Simulation summary

tetragonal Ca3Zr2SnO9 (space group P4/mmm), P = 3 GPa
functional: SCAN
volume: 13.4 Å³/atom

trigonal ordered W0.5Mo0.5N (space group P-3m1)
functional: SevenNet-0 (machine-learned potential)
volume: 10.3 Å³/atom

monoclinic Cd4SSe2Te (space group Pm), uniaxially strained by -0.75% along [010]
functional: Stillinger-Weber (force field)
volume: 28.3 Å³/atom

24R-SiC (space group R3m), biaxially strained by -1% in the (0001) plane
functional: PET-MAD-S 1.6+D3(BJ) (machine-learned potential)
volume: 10.1 Å³/atom
experiment: unstrained SiC (24-layer polytype, R3m): volume 10.37 Å³/atom (diffraction)

orthorhombic GaB2AsSb2 (space group Imm2)
functional: DFT-PBEsol
volume: 19.4 Å³/atom

ilmenite CdSnO3
functional: PET-OMat-S (machine-learned potential)
volume: 13.6 Å³/atom

β-cristobalite SiO2 (space group Fd-3m)
functional: DFT-PBE
volume: 17.3 Å³/atom
experiment: volume 15.04 Å³/atom (diffraction)

orthorhombic YCr5Fe7 (space group Imm2)
functional: PET-OMat-S (machine-learned potential)
volume: 12.4 Å³/atom

tetragonal Si2CGe (space group I-42d), biaxially strained by +2% in the (001) plane
functional: PET-MAD-S 1.6+D3(BJ) (machine-learned potential)
volume: 15.0 Å³/atom

trigonal AuTlAsCl (space group P3m1)
functional: rev-vdW-DF2
volume: 31.1 Å³/atom

Hg2SSe (space group R-3m)
functional: DFT-r2SCAN
volume: 22.5 Å³/atom

monoclinic NbSnS4 (space group P2/m)
functional: PBE+D3(BJ)
volume: 21.1 Å³/atom

orthorhombic YTaO4 (space group Cmmm)
functional: DFT-PBEsol
volume: 13.1 Å³/atom
experiment: YTaO4 (P2/c): volume 12.22 Å³/atom (diffraction)

CdHgS2 (space group P-4m2)
functional: DFT-r2SCAN
volume: 25.8 Å³/atom

orthorhombic WMo2 (space group Fmmm)
functional: DFT-PBEsol
volume: 15.5 Å³/atom

CuAu-ordered Ga0.5Al0.5As (space group P-4m2), uniaxially strained by -3% along [100]
functional: GFN1-xTB (tight binding)
volume: 22.5 Å³/atom

BiSbSTe2 (space group R3m)
functional: PBE+D3(BJ)
volume: 29.5 Å³/atom

Sn2Zn3As2O2 (space group I4/mmm)
functional: SevenNet-0 (machine-learned potential)
volume: 17.8 Å³/atom

lonsdaleite (C) (space group P6_3/mmc)
functional: MACE-MPA-0 (machine-learned potential)
volume: 5.8 Å³/atom
experiment: volume 5.56 Å³/atom (diffraction)

tetragonal SrHfN2 (space group P4/nmm), P = 20 GPa
functional: DFT-PBEsol
volume: 14.4 Å³/atom

trigonal ordered AlP0.5As0.5 (space group P3m1), biaxially strained by +1.5% in the (0001) plane
functional: DFT-r2SCAN
volume: 22.2 Å³/atom

rutile SnO2 (space group P42/mnm), -2% biaxial strain in the (001) plane
functional: rigid-ion Morse (force field)
volume: 11.6 Å³/atom
experiment: unstrained SnO2 (P42/mnm): volume 11.97 Å³/atom (diffraction)

Sr2ZrSnO6 (space group I4/m)
functional: DFT-PBE
volume: 13.9 Å³/atom

trigonal Sn2Zn2S3Se (space group P3m1)
functional: DFT (LDA)
volume: 25.1 Å³/atom